Computed values

Formula  Space group  Case  Theory  Remark  Result  expt.
Ag2In2Se3Te  C2  -  r²SCAN+D3(BJ)-ATM  -  calculated lowest direct band-gap energy E_dir 0.442 eV  -
tin(II) bromide (SnBr2)  C2/m  -  TASK  -  calculated lowest direct band-gap energy E_dir 3.139 eV  SnBr2 (Pnma): band gap = 3.4 eV
Si3GeTe4I4  P1  -0.75% equibiaxial strain in (010)  HSE06+D3(BJ)  -  calculated lowest direct band-gap energy E_dir 1.356 eV; energy difference ΔE with respect to the unstrained lattice 0.426 meV/atom; average of the two in-plane principal stresses (tension taken as positive) -0.282 GPa  -
ZrTe2S6  C2/m  -2% equibiaxial strain in (001)  TM  -  calculated lowest direct band-gap energy E_dir 0.950 eV  -
RbBaSrO6I  R3  -  evGW0@r²SCAN  -  calculated lowest direct band-gap energy E_dir 4.897 eV  -
Cs2PbCl2At2  I4/mmm  uniaxially strained by +1% along [110]  B3LYP  -  calculated lowest direct band-gap energy E_dir 3.477 eV  -
germanium monosulfide (GeS)  Cmcm  -  r²SCAN+SOC  doubtful: the gap is so narrow that the bands may be crossed or inverted  calculated lowest direct band-gap energy E_dir 0.247 eV  GeS (Pnma): smallest direct gap = 1.6 eV (single crystal, room-temperature absorption)
ordered Rb2S0.5Se0.5  P4/mmm  -1% equibiaxial strain in (001)  vdW-DF-cx  -  calculated lowest direct band-gap energy E_dir 2.005 eV  -
ZrSn2S2Se4  C2/m  -  rev-vdW-DF2  -  calculated lowest direct band-gap energy E_dir 0.517 eV  -
Tl3TeBr  C2/m  +3% equibiaxial strain in (100)  DFT-r2SCAN  -  calculated lowest direct band-gap energy E_dir 0.867 eV  -
orthorhombic perovskite potassium niobate  -  sheared by +3.38% between the [001] and [100] axes  GW (G0W0 from r²SCAN)  -  calculated lowest direct band-gap energy E_dir 4.581 eV  -
MgCd3S2Se2  R3m  at a pressure of 4.5 GPa  HISS  -  calculated lowest direct band-gap energy E_dir 2.339 eV  -
ordered Ga0.4Al0.6P  I-4m2  -  DFT (LDA)  -  calculated lowest direct band-gap energy E_dir 1.436 eV  -
ordered Mg0.6Cd0.4Se  I-4m2  in the Mg3Hg2Se5 lattice  DFT-HSE06  -  calculated lowest direct band-gap energy E_dir 2.446 eV  -
lithium yttrium arsenide Li3YAs2  P-3m1  -  WC  doubtful: the gap is so narrow that the bands may be crossed or inverted  calculated lowest direct band-gap energy E_dir 1.078 eV  -
InAlSTe  Pm  +0.5% equibiaxial strain in (001)  r²SCAN0  -  calculated lowest direct band-gap energy E_dir 2.777 eV  -
W2SeS2Te  Cm  uniaxially strained by +0.5% along [001]  HSE12s  -  calculated lowest direct band-gap energy E_dir 0.847 eV  -
rhombohedral double perovskite Ba2BiSbO6  -  (0001) biaxial strain, ε∥ = +2%, ε⊥ = 0  optB88-vdW  -  calculated lowest direct band-gap energy E_dir 2.668 eV  -
GaAl4AsSb4  R3m  +3% equibiaxial strain in (0001)  HISS  -  calculated lowest direct band-gap energy E_dir 0.441 eV; energy difference ΔE with respect to the unstrained lattice 20.51 meV/atom; average of the two in-plane principal stresses (tension taken as positive) 3.753 GPa  -
β-molybdenum disilicide  -  sheared by +5.4% between the [1-100] and [0001] axes  DFT-HSE06  -  calculated lowest direct band-gap energy E_dir 1.077 eV; energy difference ΔE with respect to the unstrained lattice 19.75 meV/atom; shear stress 8.887 GPa  -
zirconium platinum oxide ZrPtO4  I4_1md  -  DFT (LDA)  -  calculated lowest direct band-gap energy E_dir 0.988 eV  -
beta-tin(II) telluride  -  uniaxially strained by -0.75% along [001]  HISS  -  calculated lowest direct band-gap energy E_dir 0.326 eV  unstrained SnTe (NaCl type, Fm-3m): band gap = 0.18 eV (300 K)
ordered WS1.5Te0.5  Pm  -  optB88-vdW  -  calculated lowest direct band-gap energy E_dir 1.470 eV  -
clausthalite (lead selenide)  -  (110) biaxial strain, ε∥ = +1%, ε⊥ = 0  DD-r²SCANH+SOC  -  calculated lowest direct band-gap energy E_dir 0.237 eV  unstrained PbSe (rocksalt, Fm-3m): smallest direct gap = 0.29 eV (300 K)
tin mercury sulfide SnHgS2  R-3m  -  N12  -  calculated lowest direct band-gap energy E_dir 0.593 eV  -
Cd3ZnSe2Te2  P3m1  -  DFT (LDA)  -  calculated lowest direct band-gap energy E_dir 0.176 eV  -
K2NaH2F  Cm  (001) biaxial strain, ε∥ = +2.4%, ε⊥ = 0  DD-RSH-CAM  -  calculated lowest direct band-gap energy E_dir 6.654 eV  -
ordered Mg0.5Zn0.5O  P-4m2  uniaxially strained by -1% along [001]  DFT-r2SCAN  -  calculated lowest direct band-gap energy E_dir 2.526 eV  Mg0.5Zn0.5O (alloy, P63mc): band gap = 4.5 eV (film)
SnFBr  C2/m  at a pressure of 6 GPa  DD-PBE0  -  calculated lowest direct band-gap energy E_dir 2.976 eV  -
copper(I) oxide (Cu2O)  Pn-3m  +3% equibiaxial strain in (110)  DFT-HSE06  -  calculated lowest direct band-gap energy E_dir 1.892 eV  unstrained Cu2O (cuprite, cubic Pn-3m): optical gap = 2.0 eV (single crystal, 300 K, Cu K-edge RIXS)
Li2TlPBr6  R-3  -  DFT-PBEsol  -  calculated lowest direct band-gap energy E_dir 2.054 eV  -
Sr2SSe  R-3m  -  revPBE0  -  calculated lowest direct band-gap energy E_dir 4.561 eV  -